Computed values

Sn₂CuAu (010) surface (space group Imm2), 15.7 Å slab by PBE => electron work function 4.5 eV
ε-TiH₂ (101) surface, 12.6 Å slab by PBE => electron work function 4.1 eV
CuNi₂Co (110) surface (space group Pmm2), 8.0 Å slab by PBEsol => electron work function 5.1 eV
TiHfSe₄ (space group C2/m), nanosheet, layer count 1 by PBE => electron work function 5.2 eV
beta-AlCo (110) surface, 8.0 Å slab by PBE => electron work function 4.8 eV
Nb₂AsP (010) surface (space group Pc), 9.6 Å slab by PBE => electron work function 4.0 eV
Ru (0001) surface, 6.4 Å slab by r2SCAN => electron work function 5.0 eV [experimental value: work function = 5.51 eV ((0001) face)]
L12 Pd₃Lu (111) surface, 9.3 Å slab by PBEsol => electron work function 4.3 eV